Calculated properties

We ran PBE+U on monoclinic CoF3 (cobalt trifluoride) in C2/c and found that its theoretical Eg^dir is 2.07 eV.
When cubic ordered RbHg0.5Zn0.5F3 in Fm-3m is calculated with r²SCAN, the density is 5.71 g/cm3, the formation energy with respect to competing phases is -12 meV atom⁻¹ and the crystal binding energy relative to isolated atoms is 3.37 eV atom⁻¹.
We ran PBE on hexagonal EuMoN2 in P6_3/mmc and found that its density is 9.39 g/cm3, its formation energy with respect to competing phases is 63 meV atom⁻¹, its crystal binding energy relative to isolated atoms is 5.46 eV atom⁻¹ and its total density of states (TDOS) at EF is 0.22 per eV per atom.
We ran r2SCAN+rVV10 on monoclinic Ti2N2BrF in P2_1/m and found that its modulus of rigidity (G) is 31 GPa and its Young's modulus (Y) is 77 GPa.
When orthorhombic LaMgPdHg in Cmc2_1 is calculated with PBE, the enthalpy of formation is -0.62 eV atom⁻¹.
We ran r²SCAN on rhombohedral Ca2Pd3Ga in R-3m and found that its density is 6.93 g/cm3, its formation energy with respect to competing phases is -49 meV atom⁻¹, its crystal binding energy relative to isolated atoms is 4.03 eV atom⁻¹ and its total density of states (TDOS) at EF is 0.41 per eV per atom.
We ran r²SCAN on monoclinic KNaHfO3 in C2/c and found that its enthalpy of formation is -2.74 eV atom⁻¹.
We ran r²SCAN on orthorhombic RaIn2Po4 in Fddd and found that its density is 7.02 g/cm3, its formation energy with respect to competing phases is 8 meV atom⁻¹ and its crystal binding energy relative to isolated atoms is 2.90 eV atom⁻¹.
In experiments on SmN (Fm-3m), the density is 8.5 g/cm³. We ran PBE on SmN in Fm-3m and found that its density is 8.38 g/cm3 and its total density of states (TDOS) at EF is 0.02 per eV per atom.
When tetragonal Ta3Rh5B2 in P4/mbm is calculated with PBE, the enthalpy of formation is -0.44 eV atom⁻¹.
We ran r²SCAN on TaRuGe in Pnma and found that its density is 12.82 g/cm3, its formation energy with respect to competing phases is 46 meV atom⁻¹, its crystal binding energy relative to isolated atoms is 6.44 eV atom⁻¹ and its total density of states (TDOS) at EF is 0.65 per eV per atom.
We ran r²SCAN on MnO in I-4m2 and found that its magnetic moment per atom is 0.00 Bohr magnetons per atom.
We ran r²SCAN on monoclinic CsCr3As3 in P2_1/m and found that its volume is 25.5 A^3/atom.
We ran r²SCAN on monoclinic Yb(NO2)2Cl in Pc and found that its enthalpy of formation is -1.06 eV atom⁻¹.
We ran PBE on cubic VO (vanadium monoxide) in Pm-3m (ISPIN = 1) and found that its theoretical bandgap energy is 0.00 eV.
We ran G0W0 with spin-orbit coupling on cubic Cs2NaBiBr6 in Fm-3m and found that its theoretical bandgap energy is 4.37 eV.
We ran r2SCAN+rVV10 on orthorhombic LiCaAs in Pnma and found that its volume is 23.9 A^3/atom.
We ran r²SCAN on Re2B in P63/mmc and found that its enthalpy of formation is -0.23 eV atom⁻¹.
When A-site-ordered perovskite BaLaCo2O6 is calculated with r²SCAN, the density is 7.02 g/cm3, the crystal binding energy relative to isolated atoms is 5.47 eV atom⁻¹ and the total density of states (TDOS) at EF is 0.39 per eV per atom.
We ran the RPA on formation and cohesion (on PBEsol's orbitals) on MnP-type molybdenum monoarsenide in Pnma (remark: from grey As) and found that its formation energy in the random phase approximation is -0.30 eV atom⁻¹.
We ran r2SCAN+U+rVV10 on tetragonal RbCrCl3 in P4/mbm and found that its magnetic moment per atom is 0.80 Bohr magnetons per atom.
When orthorhombic Mn2Ir in Pnma is calculated with r²SCAN, the net magnetization μ₀M with unconstrained spin directions is 0.00 T and the EFM − E_min (minimum over collinear and non-collinear orders) is 369 meV per magnetic atom.
When cubic MnCo3N in Pm-3m is calculated with r²SCAN, the density is 7.76 g/cm3, the crystal binding energy relative to isolated atoms is 4.59 eV atom⁻¹ and the total density of states (TDOS) at EF is 0.217 per eV per atom.
We ran r²SCAN on orthorhombic Tb2Pd7Au7 in P222 and found that its volume is 17.2 A^3/atom.
We ran r2SCAN+rVV10 on monoclinic RbLiTeO4 in P2_1/m and found that its magnetic moment per atom is 0.00 Bohr magnetons per atom.
When tetragonal KMgSb in P4/nmm is calculated with rev-vdW-DF2, the enthalpy of formation is -0.63 eV atom⁻¹.
When orthorhombic UN2 (uranium dinitride) in Pnma is calculated with r²SCAN, the magnetic moment per atom is 0.00 Bohr magnetons per atom.
We ran PBE on hexagonal V2BAs in P6_3/mmc and found that its enthalpy of formation is -0.52 eV atom⁻¹.
We ran r²SCAN on Li2VAs2 in P-3m1 and found that its enthalpy of formation is -0.56 eV atom⁻¹.
As measured, InI (Cmcm) has a volume of 37.35 Å³/atom (diffraction). When orthorhombic InI (indium(I) iodide) in Cmcm is calculated with optB86b-vdW, the volume is 36.5 A^3/atom.
We ran HSE06 with 10% exact exchange on polar lithium osmate (share: 10) and found that its Eg (HSE06, α = 10%) is 0.61 eV.
When triclinic Li4Cr2TcO7 in P1 is calculated with r2SCAN+rVV10, the density is 4.72 g/cm3, the formation energy with respect to competing phases is 28 meV atom⁻¹ and the crystal binding energy relative to isolated atoms is 5.15 eV atom⁻¹.